vdW-DF-cx gives PSe2 (R-3m) a calculated band gap of 0.0 eV.

hybrid DFT (HSE06) gives TaNi (Pnma, no. 62) a calculated band gap of 0.0 eV.

DFT (r2SCAN) predicts that Pd8In2SnPbSb4 (Cmmm, no. 65) has an energy of formation of -0.2 eV/atom.

EV93 predicts that FeCoSi (P6_3/mmc, no. 194) (at the lattice parameters of FeCoGa) has a net moment of 1.0 μB/atom.

HLE17 predicts that Cu2Al3 (I4/mmm) has a density of states within about 0.2 eV of the Fermi level of 0.319 states/eV per atom.

rev-vdW-DF2 predicts that AlSbSiS (P3m1) has an energy of formation of -0.4 eV/atom.

OFR2 predicts that LaOs2Zn2C (P4/mmm, no. 123) has an energy of formation of -0.2 eV/atom.

hybrid DFT (HSE06) predicts that Ag7Si2 (P-3m1, no. 164) has a density of states within about 0.2 eV of the Fermi level of 0.217 states/eV per atom.

DFT-PBEsol gives Co3Mn (P-6m2, no. 187) (remark: doubtful) a net moment of 0.7 μB/atom. In the lab, Co0.75Mn0.25 (alloy, Fm-3m) shows a saturation moment per atom of 0.5 μB (magnetisation).

DFT (r2SCAN) gives GdCu2 (Imma, no. 74) (biaxially strained by +1.5% in the (001) plane) a net moment of 2.5 μB/atom.

r2SCAN+D3(BJ) predicts that A7 P (R-3m, no. 166) (uniaxial strain ε = +0.5% along [1-100]) has a volume of 15 Å³/atom. In experiments on unstrained P (Cmce), the volume is 19.03 Å³/atom (293 K, diffraction).

MS-PBEl gives LaLuGeN2O2 (P3m1, no. 156) an energy of formation of -1.7 eV/atom.

DFT-PBEsol gives Rb4TeSSe4 (Cm, no. 8) a volume of 33 Å³/atom.

DFT (r2SCAN) gives HfZrCr6N8 (Fmmm) (remark: not the ground state) a net moment of 1.1 μB/atom.

r2SCAN+rVV10 gives C34H16 (P2_1/c, no. 14) (biaxially strained by -0.75% in the (001) plane) a hole mass (harmonic mean over directions) of 2.372 m_e, an energy relative to the unstrained cell of 0.066 meV/atom and a mean in-plane stress, positive in tension of -0.171 GPa.

BEEF-vdW gives AgCu2Cl4 (P-42m) (at 1 GPa) a volume of 24 Å³/atom.

MACE-MPA-0 (machine-learned potential) predicts that Co2SiGe (Cm, no. 8) (uniaxial strain ε = -1.6% along [001]) has a volume of 12 Å³/atom.

hybrid DFT (HSE06) predicts that TiPd2 (I4/mmm, no. 139) has a calculated band gap of 0.0 eV.

DFT-PBEsol predicts that Cr3W6Re2 (C2/m, no. 12) has a bulk modulus of 317 GPa.

hybrid DFT (HSE06) predicts that FeNi7B4 (Cmm2, no. 35) (shear strain of +1.5% between the [001] and [010] directions) (remark: doubtful) has an energy relative to the unstrained cell of 0.651 meV/atom and a shear stress of 1.592 GPa.

hybrid DFT (HSE06) gives URhAl (P-62m) (+2.25% uniaxial strain along [0001]) a net moment of 0.8 μB/atom. As measured, URhAl (P-62m) has a net moment of 0.35 μB/atom (at 2 K, by magnetometry, on a single crystal).

AM05 gives HfRu4Ge3 (Pmmm) (remark: doubtful: it includes the strain energy of another functional's geometry) an energy of formation of -0.4 eV/atom.

MACE-MPA-0 (machine-learned potential) predicts that Nb2BiN6 (C2/m, no. 12) (remark: doubtful: it relaxed to a cell whose proportions differ from the given one's by over 8%) has a bulk modulus of 114 GPa.

MS0 predicts that Y2NiGe3 (P6/mmm, no. 191) has a calculated band gap of 0.0 eV.